In the lab, Zn2GeO4 (R-3) shows a volume of 13.41 Å³/atom (diffraction). Zn₂GeO₄ (#91) was studied in r2SCAN, where its volume equals 10.4 Å³/atom.